Simulation summary

C4Si3W (Amm2) (-3% (001) biaxial strain) was studied in r2SCAN, where its d_max from Si to its first coordination shell equals 1.943 Å and its ε_⊥ (normal to the (001) plane) equals 2.587 %. Within WC, HfMg4O8Sn (F-43m) is found to have a mean atomic volume of 11.5 Å3/atom. KI2 (R-3m) was studied in optPBE-vdW, where its mean atomic volume equals 54.3 Å3/atom. AuTiZr (I4mm) was studied in EAM (force field) (remark: doubtful: it relaxed to a cell whose proportions differ from the given one's by over 8%), where its incompressibility equals 115 GPa. Within r2SCAN, BaZnGa2Al (I-4m2) (-1% uniaxial strain along [001]) is found to have an a of 4.466 Å, a cell parameter along the c axis of 11.04 Å, a density ρ of 5.571 g cm⁻³, a nearest-neighbor distance averaged over all atoms of 2.805 Å, a min. Al–1NN distance of 2.654 Å and a d_max from Al to its first coordination shell of 2.654 Å. Within HSE06, STi2 (P63/mmc) (remark: without LO-TO splitting) is found to have an ω_max(Γ) of 372 cm-1. Ti2Al3 (P4/m) was studied in HSE06, where its mean atomic volume equals 15.9 Å3/atom. CuNSSi (P63mc) was studied in r2SCAN, where its density ρ equals 2.930 g cm⁻³, its nearest-neighbor distance averaged over all atoms equals 1.751 Å, its a equals 3.807 Å, its cell parameter along the c axis equals 12.44 Å and its mean radius of the first coordination shell around the silicon site equals 1.558 Å. Ca6SSeTe4 (C2/m) was studied in PBEsol, where its formation energy from the elements equals -1.79 eV per atom. Within r2SCAN, Mo2W (P4/mmm) (same cell size and shape as TaMo2) is found to have a nearest-neighbor distance averaged over all atoms of 2.766 Å and an average of the 8 shortest interatomic distances from the W site of 2.767 Å. Within SevenNet-l3i5 (machine-learned potential), AgFPbTe (P4/nmm) (under 1.5 GPa pressure) is found to have a mean atomic volume of 22.8 Å3/atom. Within PBEsol, Cu3Li (R-3m) is found to have a mean atomic volume of 11.4 Å3/atom. S2Sc (C2/m) was studied in r2SCAN (remark: without LO-TO splitting), where its ω_max(Γ) equals 531 cm-1. Within PBEsol, Ru3Ta2W (Amm2) is found to have a density of electronic states g(E) within roughly 0.2 eV on either side of the Fermi level of 0.758 states/eV per atom, a polycrystalline shear modulus in the Voigt-Reuss-Hill approximation of 88.78 GPa, a Young's modulus (Voigt–Reuss–Hill average) of 240.8 GPa, a polarization-averaged intraband plasma energy of 5.987 eV, a ρ_0λ averaged over transport directions of 7.511 10⁻¹⁶ Ω m² and a ν_VRH of 0.356. Within PBEsol, strontium carbonate (R3m) is found to have an elastic modulus C13 of 31.81 GPa, an elastic modulus C33 of 52.96 GPa, an elastic modulus C44 of 22.52 GPa, a ν_VRH of 0.262, a polycrystalline longitudinal sound velocity of 5.039 km s⁻¹ and an aggregate shear-wave velocity V_S of 2.861 km s⁻¹. Measurements on SrCO3 (Pnma) find a longitudinal speed of sound of 5.3 km/s (isotropic average from Brillouin elastic constants) and a transverse speed of sound of 2.8 km/s (isotropic average from Brillouin elastic constants). hcp cadmium metal was studied in PBEsol, where its mean atomic volume equals 21.4 Å3/atom. In the lab, it shows a volume of 21.59 Å³/atom (diffraction). Rb2CdF2I2 (I4/mmm) (-1% biaxial strain in the (001) plane) was studied in PBEsol, where its mean atomic volume equals 27.6 Å3/atom. Within GW (G0W0 from PBEsol), BiO4Sc (C2/c) is found to have a calculated smallest direct gap of 2.271 eV. AlCoTi (I4mm) (uniaxially strained by -1.5% along [001], zero transverse strain) was studied in PBEsol, where its density of electronic states g(E) within roughly 0.2 eV on either side of the Fermi level equals 0.935 states/eV per atom, its average Fermi velocity equals 2.264 10⁵ m/s, its polarization-averaged intraband plasma energy equals 3.449 eV, its intraband plasma energy for polarisation parallel to the basal plane equals 3.327 eV, its ħω_p,c equals 3.680 eV and its ρ_0λ averaged over transport directions equals 12.26 10⁻¹⁶ Ω m². Within SOGGA, BY2 (R-3m) is found to have a lowest Γ-point phonon frequency excluding acoustic modes (imaginary reported as negative) of 113.0 cm-1. BeS2SeTeZn3 (Amm2) was studied in r2SCAN, where its static relative permittivity equals 9.1. Within HSE06, SrAl2SiSn (P3m1) (remark: without LO-TO splitting) is found to have an ω_max(Γ) of 330 cm-1. As4S7 (P-1) was studied in r2SCAN+D3(BJ), where its mean atomic volume equals 24.1 Å3/atom. RuNiCuAl3 (P4mm) was studied in r2SCAN+rVV10, where its ρλ along the c-axis equals 14.03 10⁻¹⁶ Ω m².